formula & symmetry & system & experimental value & functional & remark & computed band gap [eV] \\
\hline
Cd2HgS3 & P3m1, no. 156 & - & - & B3LYP & - & 1.57 \\
NaNbN2 & R-3m, no. 166 & +1% biaxial strain in the (0001) plane & - & SCAN & - & 1.15 \\
RbZn2BO3Br2 & R32 & - & optical gap = 5.79 eV (UV absorption edge) & HSE06@PBE & - & 5.31 \\
Hf6C5N & C2/m & - & - & r2SCAN & - & 0.00 \\
In4Sb3P & P-43m & - & - & r2SCAN & doubtful: so small a gap may close between the k-points & 0.05 \\
W4S7Se & P3m1 & -1% biaxial strain in the (0001) plane & - & GFN1-xTB (tight binding) & - & 1.40 \\
α-BiFeO3 & - & +3% uniaxial strain along [0001], other dimensions held & - & HSE03 & not the ground state & 2.55 \\
GeBi2Ga2S7 & P-3m1, no. 164 & - & - & HSE06 & doubtful: the step to a band edge, which was taken from another method's bands, may not hold here & 0.30 \\
Al4P2AsSb & Cm & +3% uniaxial strain along [010] & - & LDA & - & 0.73 \\
Ge2VBiS5 & P3m1, no. 156 & at 3 GPa & - & HSEsol & doubtful: the step to a band edge, which was taken from another method's bands, may not hold here & 0.48 \\
cubic spinel ZnAl2S4 & - & - & band gap = 3.42 eV (spinel) & PBE0@PBE & - & 4.13 \\
LaBN2 & P-1 & - & - & PBE & - & 2.16 \\
CaSnHf2O6 & P4/mmm, no. 123 & - & - & r2SCAN & - & 3.26 \\
NbMoN2 & P-6m2, no. 187 & at 7.5 GPa & - & PBE & - & 0.00 \\
Si7C3Ge4 & R3m, no. 160 & -3% biaxial strain in the (0001) plane & - & PBE & - & 0.00 \\
GeO2 & P4_32_12, no. 96 & - & GeO2 (rutile, P42/mnm): band gap = 4.6 eV (single crystal, spectroscopic ellipsometry) & r2SCAN & - & 3.94 \\
Hf2NbN3 & P-3m1 & +4.5% uniaxial strain along [0001], other dimensions held & - & r2SCAN+rVV10 & - & 0.00 \\
α-NaS & P-62m, no. 189 & +2% biaxial strain in the (0001) plane & - & LDA & - & 0.71 \\
ordered Mg0.75Cd0.25O & Pm-3m, no. 221 & +1% biaxial strain in the (001) plane & - & PBEsol & - & 0.95 \\
Fe2Pt3 & R-3m & - & - & LDA & - & 0.00 \\
Mg2CdCaSe4 & Cm, no. 8 & on the lattice of Mg2CdCaS4 & - & HSE06@PBE & - & 2.81 \\
ordered AlSb0.5As0.5 & P-4m2, no. 115 & - & - & RPBE & - & 0.75 \\
BiPb2NbO6 & Amm2 & - & - & vdW-DF & - & 1.76 \\
Sn2Pb7Si & R3m & - & - & PBEsol & - & 0.00 \\
MgZn2O3 & Cmc2_1, no. 36 & +1.6% uniaxial strain along [010] & MgZn2O3 (alloy, P63mc): band gap = 3.99 eV (film, optical transmission) & GLLB-SC & - & 3.23 \\
cubic Li3Bi & - & - & band gap = 0.7 eV (thermal gap) & MS2 & - & 0.36 \\
ordered PbGe0.5Sn0.5 & P3m1, no. 156 & at 2 GPa & - & r2SCAN & - & 0.00 \\
IrPt2NiSi4 & Pm, no. 6 & -3% biaxial strain in the (100) plane & - & PBEsol & - & 0.00 \\
AgRhPtBi & F-43m, no. 216 & - & - & RPBE & - & 0.00 \\
Pd3Ag3Sn2 & Pmm2 & +6.75% shear strain between [010] and [100] & - & PBE & - & 0.00 \\
clausthalite (PbSe) & - & at 2 GPa & PbSe (halite, Fm-3m) at ambient pressure: band gap = 0.26 eV (298 K) & GW (G0W0@PBE) & - & 0.61 \\
PbTe & Fm-3m, no. 225 & on the lattice of SnTe & unstrained PbTe (rock salt, Fm-3m): band gap = 0.32 eV (300 K, earlier experiment) & PBEsol0 & - & 1.16 \\